Computed values

| Formula | Symmetry | System | Method | Remark | Result | experiment |
|---|---|---|---|---|---|---|
| NaBiTi$_{2}$O$_{6}$ | R3 | - | DFT-r2SCAN | - | harmonic average of the effective mass of holes over crystal directions 2.428 m0 | - |
| BaCaHf$_{2}$O$_{6}$ | P4/mmm | - | PW91 | - | volume 14.3 A^3/atom | - |
| Pb$_{2}$SnTiO$_{6}$ | R3m | (0001) in-plane biaxial strain of +2% | PET-OMAD-S (machine-learned potential) | - | volume 13.3 A^3/atom | - |
| Au$_{2}$CuSn$_{3}$ | C2/m | - | BLYP | - | formation enthalpy 0.01 eV per atom | - |
| Fe$_{3}$Co$_{2}$Ni | P4/mmm | (001) in-plane biaxial strain of -3% | DFT-PBE | - | volume 11.5 A^3/atom | - |
| SrGa$_{2}$ZrO$_{6}$ | R32 | - | HSE06@PBE | - | calculated E$_{g}$^dir 5.112 eV | - |
| HfSSe | - | nanosheet, uniaxial ε = +0.8% along the shortest lattice translation | DFT-HSE06 | - | EA 4.82 eV | - |
| Hg3S2Te | C2 | - | DFT-HSE06 | - | calculated E$_{g}$ 1.22 eV | - |
| Cu$_{2}$ThN$_{2}$ | P$\bar{3}$ | at a pressure of 6 GPa | DFT-r2SCAN | - | a 6.536 Å; lattice parameter c 5.284 Å; mass density 9.865 g/cm³; ⟨d$_{NN}$⟩ 2.050 Å; average of the 2 shortest interatomic distances from the Cu site 1.953 Å | - |
| ζ-Nb$_{2}$O$_{5}$ | - | - | DFT-PBEsol | - | volume 12.0 A^3/atom | volume = 11.91 Å³/atom (diffraction) |
| Cd$_{2}$InN | Cmcm | - | DFT-PBE | doubtful | mass density 6.975 g/cm³; a 3.588 Å; lattice parameter b 22.06 Å; lattice parameter c 4.256 Å | - |
| La$_{2}$Zn$_{2}$CrO$_{7}$ | P$\bar{4}$2$_{1}$m | - | DFT-r2SCAN | - | maximum local spin moment 1.860 Bohr magnetons | - |
| chromium aluminum niobium selenide Cr2AlNbSe6 | R3, No. 146 | - | DFT-PBE | - | magnetization M 0.40 μ_B/atom | - |
| MgZn$_{4}$S$_{3}$Se$_{2}$ | R3m | - | vdW-DF-cx | - | harmonic average of the effective mass of holes over crystal directions 0.368 m0; isotropic shear modulus μ (Hill approximation) 23.44 GPa; VRH-averaged elastic modulus E 62.50 GPa; C$_{11}$ 100.6 GPa; C$_{12}$ 50.62 GPa | - |
| Ca$_{2}$AuInO$_{4}$ | P4/mmm | - | RPBE | - | calculated E$_{g}$ 0.00 eV | - |
| GaAlAs$_{2}$ | Cm | (001) in-plane biaxial strain of +1% | DFT (LDA) | - | electron band mass 0.06 m0 | - |
| NaBiS$_{2}$ | I4$_{1}$/amd | (001) in-plane biaxial strain of -2% | PET-MAD-S 1.6 (machine-learned potential) | - | volume 22.7 A^3/atom | - |
| TaTe$_{2}$ | - | nanosheet | MACE-MPA-0 (machine-learned potential) | - | mean in-plane stiffness (2D Young's modulus) 50.43 N/m | - |
| Ge$_{2}$SiN$_{4}$ | Cc | - | DFT-PBEsol | without LO-TO splitting | highest optical phonon frequency at Γ 884 1/cm | - |
| KBaZrNbO$_{6}$ | F$\bar{4}$3m | +1.6% biaxial strain in (001), no Poisson relaxation | DFT-PBEsol | - | calculated E$_{g}$ 2.20 eV | - |
| Y2HfZrO7 | Cm | - | MACE-MPA-0 (machine-learned potential) | - | volume 16.8 A^3/atom | - |
| Mg$_{4}$S$_{2}$SeTe | P3m1 | (0001) in-plane biaxial strain of -4.5% | DFT-PBE | - | volume 25.1 A^3/atom | - |
| Na3As-type Na$_{3}$Sb | - | (11$\bar{2}$0) in-plane biaxial strain of -2.4% | DFT-PBEsol | without LO-TO splitting | highest optical phonon frequency at Γ 214 1/cm | - |
| hexagonal LiO | P63/mmc | - | PBE0 | - | calculated E$_{g}$^dir 5.153 eV | optical gap = 3.0 eV (powder, 295 K, UV/Vis diffuse reflectance) |